First-principles data

According to RPBE, a (010) slab of Sn₂Ge₂SeTe₃ (Cm) (6.5-Å-thick slab) has an electron affinity (EA) of 3.81 eV.
At the optB86b-vdW level, a (001) slab of cubic PtBi₂ (13.4-Å-thick slab) shows an E_vac − EF of 4.25 eV.
According to HSE06@PBE, a (112̄0) slab of MgGeN₂ (P3m1) (6.4-Å-thick slab) has a theoretical band gap of 2.33 eV. Experimentally, MgGeN2 (Pna21) has a band gap of 4.28 eV (film, optical transmittance).
According to rSCAN, the neutral v_Li defect (site 3 of 6) in Li₁₁Mg (P6̄m2) (48 atoms/cell) has a density of states within about 0.4 eV of the Fermi energy of 0.420 states/eV per atom.
At the vdW-DF-cx level, the (11-20) surface of MgCdZn2S4 (R3m) (3.9 Å film) shows a theoretical direct gap Eg,dir of 3.120 eV.
At the MACE-MPA-0 (machine-learned potential) level, the Br_Se defect (next to 2 As and 4 Sb) in AsSbSeTe₂ (C2) (1/6 substitution) shows an energy of substitution of -0.32 eV.
According to PBEsol, In₂GaAl₂As₅ (Cm) has a V/N of 24.8 Å3/atom.
At the PBE+D3 level, the Cd_Al defect in 3C-AlN (1/27 substitution) shows a total spin moment ms of the cell of 0.998 μB and a largest on-site spin moment of 0.117 μB.
According to LDA, a (112̄0) slab of ScAlN₂ (R3̄m) (7.6-Å-thick slab) (remark: doubtful: it includes the strain energy of another functional's geometry) has a γ_surf of 3.17 J/m².
According to PET-OMat-S (machine-learned potential), CrFe₄B₂Si (I4/mcm) has an E_form of -0.33 eV atom⁻¹.
According to r2SCAN+rVV10+SOC, ZrTi₃Ge₄Si₄ (C222) has a theoretical band gap of 0.00 eV.
According to LDA, a 2D form of Janus PtSSe (4L) (remark: doubtful) has a density of states within about 0.2 eV of the Fermi energy of 0.175 states/eV per atom.
At the MACE-MPA-0 (machine-learned potential) level, the Br_S defect (next to 6 Mg) in Cd₄Mg₂S₃Se₃ (P3̄m1) (1/9 substitution) shows an energy of substitution of -0.09 eV.
At the LDA level, a sheet of 12R-PbI2 (R-3m) (3 layers) shows an IP of 6.40 eV.
At the PBEsol level, CdSnSiGeO₇ (P1) shows a V/N of 12.5 Å3/atom.
At the r2SCAN level, CsK3 (Fm-3m) shows a density of states within about 0.4 eV of the Fermi energy of 0.830 states/eV per atom and a ΔH_mix from the Im3̄m end members Cs and K of 8.184 meV atom⁻¹.
At the MACE-MPA-0 (machine-learned potential) level, SnCSi22 (P1) shows an incompressibility of 75 GPa.
At the r2SCAN level, a 2D form of Mo₂WS₃Te₃ (remark: doubtful: it includes the strain energy of another functional's geometry) shows an E_mix (reference: MoSTe and WSTe sheets of the same type) of -2.626 meV atom⁻¹.
At the SevenNet-l3i5 (machine-learned potential) level, a (112̄0) slab of ScV₂N₂Br (P6̄m2) (9.4-Å-thick slab) shows a γ_surf of 0.21 J/m².
At the PBE level, a (112̄0) slab of theta-TaN (7.4-Å-thick slab) shows a γ_surf of 3.07 J/m².
According to MACE-MPA-0 (machine-learned potential), MnCrGe₂ (Fm3̄m) has a V/N of 13.9 Å3/atom.
At the PBEsol level, cubic CaTiO₃ (Pm3̄m) shows a V/N of 11.3 Å3/atom. When CaTiO3 (Pnma) is measured, the volume is 11.18 Å³/atom (diffraction).
At the PBEsol level, HfZrCN (P3m1) shows a lowest Γ-point phonon frequency excluding acoustic modes (imaginary reported as negative) of 163.9 cm⁻¹.
At the r2SCAN level, Ti₂CoIrSb₂ (P4̄m2) shows a mass density of 9.044 g cm⁻³, a nearest-neighbor distance averaged over all atoms of 2.572 angstrom, an avg. distance from Co to its 8 NNs of 2.566 angstrom and an avg. distance from Ir to its 8 NNs of 2.638 angstrom.